PBEsol run on ordered Ta0.5Nb0.5N (P3m1, #156) finished: density of states N(E) averaged over approximately EF ± 0.2 eV = 0.251 states/eV per atom
HSE06@PBE run on CdMgTe2 (P3m1), +1.6% biaxial strain in the (0001) plane finished: calculated VBM–CBM gap = 2.00 eV
PBEsol run on Cd2HgZnS4 (P3m1), -3% uniaxial strain along [11-20], other dimensions held finished: elastic strain energy = 6.401 meV atom⁻¹, uniaxial stress (tension positive) = -2.697 GPa
PW91 run on Fe3C (Pnma) finished: net magnetization = 1.25 μ_B/atom; vs observed: saturation moment per atom 1.2 μB (cementite, 291 K, average per Fe atom at 18 C)
MACE-MPA-0 (machine-learned potential) run on Ni4Zn (R-3m, #166), -1.6% uniaxial strain along [0001] finished: elastic strain energy = 2.634 meV atom⁻¹, uniaxial stress (tension positive) = -4.652 GPa
PBEsol run on ordered Sn0.25Ge0.75 (P6_3mc, #186), -0.5% biaxial strain in the (0001) plane (remark: without LO-TO splitting) finished: ω_max(Γ) = 260 cm⁻¹
PBE run on RuNbO4 (Cmmm, #65), +3.6% uniaxial strain along [100], other dimensions held finished: calculated VBM–CBM gap = 0.00 eV
PBEsol run on ordered Hf0.375Ti0.625N (Pmmm, #47) finished: calculated VBM–CBM gap = 0.00 eV
PBEsol run on ordered Na0.5Cs0.5Cl0.5I0.5 (P4/mmm, #123) finished: calculated VBM–CBM gap = 3.40 eV
PBEsol run on ordered Ta0.5Nb0.5VN2 (Pmm2, #25), +2% biaxial strain in the (001) plane finished: calculated VBM–CBM gap = 0.00 eV
SevenNet-l3i5 (machine-learned potential) run on Sr2RuSnO6 (C2/m, #12) finished: lowest Γ-point phonon frequency excluding acoustic modes (imaginary reported as negative) = 77.31 cm⁻¹
PET-OMat-S+D3(BJ) (machine-learned potential) run on ordered AlSe0.75S0.25 (P3m1, #156) finished: volume = 23.7 Å^3/atom
r²SCAN run on GaAl2AsSb2 (P3m1, #156) finished: volume = 26.9 Å^3/atom
PBE run on In2Ga2N3Sb (P1, #1) finished: volume = 18.5 Å^3/atom
PBE run on Ti3W4 (Fmmm, #69), +0.8% uniaxial strain along [001] finished: density of states N(E) averaged over approximately EF ± 0.2 eV = 1.216 states/eV per atom, elastic strain energy = 0.540 meV atom⁻¹, uniaxial stress (tension positive) = 1.496 GPa
PBEsol run on ordered NaSbTe0.5Se1.5 (Pm, #6), -3% biaxial strain in the (001) plane (remark: without LO-TO splitting) finished: ω_max(Γ) = 200 cm⁻¹
PBE run on monoclinic HfO2, +2% biaxial strain in the (001) plane, other dimensions held finished: hole effective mass mh* harmonically averaged over directions = 2.297 m_e, elastic strain energy = 14.08 meV atom⁻¹, direction-averaged in-plane stress σip (positive for tension) = 9.329 GPa
PBE run on Pb4CdSeTe4 (R3m, #160) finished: me* = 0.15 m_e
PET-OMAD-S (machine-learned potential) run on L12 Ag3Mg finished: volume = 16.9 Å^3/atom; vs observed: volume 17.34 Å³/atom (diffraction)
PBE run on BP, atomically thin sheet finished: calculated VBM–CBM gap = 0.89 eV
r²SCAN run on V2Fe2Al2O9 (P2, #3) finished: largest single-site spin moment (m_max) = 4.110 μ_B
LDA run on Al3PAs2 (I-4m2, #119), +0.75% uniaxial strain along [100] finished: elastic strain energy = 0.411 meV atom⁻¹, uniaxial stress (tension positive) = 0.854 GPa
PBEsol run on HfZrTi2O8 (C2/m) finished: volume = 11.4 Å^3/atom
PBEsol run on GaAlBN3 (P3m1, #156), at 7.5 GPa finished: volume strain εV = -3.107 %
PBEsol run on KAgTe (P4/nmm, #129), +1.5% uniaxial strain along [100], other dimensions held finished: mean distance to the closest neighbouring atom = 3.084 angstrom, minimum distance from Te to its nearest neighbors = 2.882 angstrom, largest Te–ligand distance in the first coordination shell = 2.908 angstrom
WC run on Y5Sb3 (P6_3/mcm, #193), +2% uniaxial strain along [1-100] finished: calculated VBM–CBM gap = 0.00 eV
PET-MAD-S 1.6 (machine-learned potential) run on pyrite-type PdS2 (remark: doubtful: it includes the strain energy of another functional's geometry) finished: total-energy difference E − E_Pbca = 77.04 meV atom⁻¹
r²SCAN+rVV10 run on ordered Sn0.75Ge0.25O (C2/m, #12) finished: calculated min. direct gap = 0.653 eV
WC run on BaCoSO (Cmcm), +2% biaxial strain in the (100) plane, other dimensions held finished: density of states N(E) averaged over approximately EF ± 0.2 eV = 0.549 states/eV per atom, spin polarisation near the Fermi level = -92.11 %, largest single-site spin moment (m_max) = 2.391 μ_B; vs observed: unstrained BaCoSO (orthorhombic, BaZnSO type, Cmcm): ordered moment 3.017 μB (single crystal, for Co, 100 K, neutron Laue diffraction refinement)
PBE run on RuCoNiSi6 (Imm2, #44), -1% biaxial strain in the (001) plane finished: density of states N(E) averaged over approximately EF ± 0.2 eV = 0.366 states/eV per atom, elastic strain energy = 2.236 meV atom⁻¹, direction-averaged in-plane stress σip (positive for tension) = -2.556 GPa
PW91 run on LiSbS2 (P-3m1, #164) finished: calculated min. direct gap = 1.157 eV
PBE run on ordered ScIn0.5Al0.5O3 (R3, #146), +1% biaxial strain in the (0001) plane finished: calculated min. direct gap = 3.257 eV